Calculated properties

| compound | symmetry | system | theory | result | lab value |
|---|---|---|---|---|---|
| monoclinic zinc diarsenide | - | Ga_Zn center (site 1 of 2), 1 in 16 | r2SCAN | computed largest E_g near the Fermi energy 0.536 eV; computed energy gap between occupied and unoccupied states 0.000 eV | undoped ZnAs2 (monoclinic, P21/c): band gap 1.05 eV (exciton optical spectroscopy) |
| Zn2Au3Ti(110) | P4/mmm | 10.8 Å film | r2SCAN+D3(BJ)-ATM | workfunction 4.56 eV | - |
| AuPt3La2Si4 | P-4m2 | - | r2SCAN | cell parameter a 4.327 angstrom; c-axis length 9.927 angstrom | - |
| GaTi3N(100) | P4/mbm | 14.1 Å film | HSE06 | computed bandgap energy 0.00 eV | - |
| Al5Ni2RuTi2(101) | P4/mmm | 5.7 Å film | r2SCAN | mean nearest-neighbour distance 2.517 angstrom; film thickness t from the outermost nuclear positions 5.625 angstrom; shortest interatomic distance 2.394 angstrom | - |
| Al5GaP6 | P-4m2 | Ge_Al center (site 3 of 3), 1 in 20 | r2SCAN | substitutional energy 2.25 eV | - |
| AlPtCa | Pnma | - | r2SCAN | V/N 19.9 Å3/atom | volume 19.82 Å³/atom (293 K, diffraction) |
| Pt3RhCa2Si4 | P-4m2 | V_Si^{0} center (site 1 of 3), 40-atom cell | SCAN+rVV10 | DOS within ~0.4 eV of E_F 0.399 states/eV per atom | - |
| GaZr4C | P4/mcc | - | LDA | computed bandgap energy 0.00 eV | - |
| Y8C2Se3S | C2/m | - | PBEsol | enthalpy of formation -1.25 eV atom⁻¹ | - |
| Zr3HfN4 | P4/mmm | - | PBEsol | lowest optical-branch frequency at the BZ center (negative for an imaginary mode) 122.7 cm^-1 | - |
| In2Al2NPAs2 | Pmm2 | - | GAM | V/N 22.1 Å3/atom | - |